r²SCAN predicts that ScIr2B2 (space group I4/mmm) has an atomic volume of 12.3 Å³/atom.
r2SCANh gives Bi3GaO6 (space group Cmc21) a net magnetization of 0.00 Bohr magnetons per atom.
r²SCAN gives a (011) slab of Ta3AlC (space group Cmcm) an E_vac − EF of 4.17 eV.
phonons at Γ and the response to a field (r2SCAN+rVV10) predicts that AgCdInS3 (space group Cm) has a zero-frequency dielectric constant ε(0) given to AMSET of 9.6 and an effective POP energy of 33 meV.
GGA-PBEsol predicts that cubic TiO has a theoretical density of 5.63 g/cm^3, a formation energy with respect to competing phases of 265 meV atom⁻¹ and a DOS at EF of 0.58 per eV per atom. As measured, it has a density of 4.88 g/cm³ (cubic NaCl type).
r²SCAN predicts that CaGaP (space group Pna21) has an atomic volume of 21.7 Å³/atom.
r²SCAN predicts that BeGeN2 (space group Pna21) (temperature: 300, carriers: holes, doping: 19) has a longitudinal elastic constant cl (input to AMSET) of 418 GPa.
r²SCAN gives SrAu2Al2 (space group P4/nmm) an atomic volume of 21.2 Å³/atom.
r²SCAN gives a (10-10) slab of KLi2P (space group P6/mmm) a valence band maximum below the vacuum level of 2.63 eV.
r²SCAN gives AgP2 (space group P21/c) a highest principal lattice thermal conductivity (LTC) at 300 K from an r2SCAN phonon BTE calculation of 1.58 W/mK.
r²SCAN gives Y6Ni2Rh (space group Immm) a theoretical density of 5.84 g/cm^3, a formation energy with respect to competing phases of 38 meV atom⁻¹, an atomization energy per atom of 4.75 eV atom⁻¹ and a DOS at EF of 0.79 per eV per atom.
Boltzmann equation in r2SCAN predicts that AgNiF6 (space group P-1) (remark: without scattering by spins) has a κph anisotropy ratio (max/min, 300 K, r2SCAN-BTE) of 1.35, a smallest eigenvalue of the κL tensor at 300 K (r2SCAN-BTE) of 2.02 W/mK and an average lattice thermal conductivity at 300 K (r2SCAN) of 2.4 W/mK.
HSE predicts that wolframite-type InNbO4 has an atomic volume of 12.0 Å³/atom. Experiment gives it a volume of 11.96 Å³/atom (diffraction).
G0W0 from r2SCAN (with r2SCAN's spin-orbit coupling added) gives luzonite Ga3AlAs4 (space group P-43m) a calculated min. direct gap (G0W0, incl. SOC) of 1.72 eV and a calculated direct QP gap minus fundamental QP gap (G_0W_0, SOC included) of 0.00 eV.
r²SCAN gives BaMg2P2 (space group P-3m1) a calculated energy band gap of 1.49 eV.
r2SCAN's bands fitted to HSE06's (with spin-orbit coupling) predicts that In2TeSe4 (space group I4/m) has an input bandgap (HSE06+SOC) of 2.04 eV.